First-principles data

## trigonal EuMg2As2 (P-3m1), (0001)-plane biaxial strain: -1.5%
DFT-r2SCAN results
magnetic moment per atom: 1.4 Bohr magnetons per atom

## orthorhombic Ni8CoFeMn2 (Fmmm)
DFT-PBEsol results
remark: not the ground state
magnetic moment per atom: 1.0 Bohr magnetons per atom

## Co2MnSn (Fm-3m)
rMS-RPBEl results
magnetic moment per atom: 1.3 Bohr magnetons per atom
measured: saturation moment per atom 1.27 μB (saturation magnetisation)

## wurtzite MnO (P63mc)
r2SCAN+SOC results
remark: not the ground state
magnetic moment per atom: 2.5 Bohr magnetons per atom

## tetragonal Al3Co4W (I4/mmm), in the WRu4Al3 lattice
DFT-PBEsol results
magnetic moment per atom: 0.4 Bohr magnetons per atom

## monoclinic CoYK2O4 (Pm)
LC-ωPBE results
magnetic moment per atom: 0.0 Bohr magnetons per atom

## tetragonal MnBaSi (P4/nmm)
r2SCAN+D3(BJ) results
magnetic moment per atom: 1.2 Bohr magnetons per atom

## L12 AlNi3, under biaxial strain of +1.6% in the (001) plane, other dimensions fixed
MS0 results
magnetic moment per atom: 0.3 Bohr magnetons per atom
measured: unstrained AlNi3 (L12, Pm-3m): saturation moment per atom 0.0575 μB

## Mn2FeAl (P4/mmm)
PBEsol+SOC results
magnetic moment per atom: 1.3 Bohr magnetons per atom

## CoPtGe (F-43m), on the lattice of RhPtGe
DFT-HSE06 results
remark: doubtful
magnetic moment per atom: 0.5 Bohr magnetons per atom

## monoclinic WNiO4, (100)-plane biaxial strain: +1.5%
DFT-r2SCAN results
remark: not the ground state
magnetic moment per atom: 0.3 Bohr magnetons per atom

## SrMoF6 (R-3)
optB88-vdW results
magnetic moment per atom: 0.2 Bohr magnetons per atom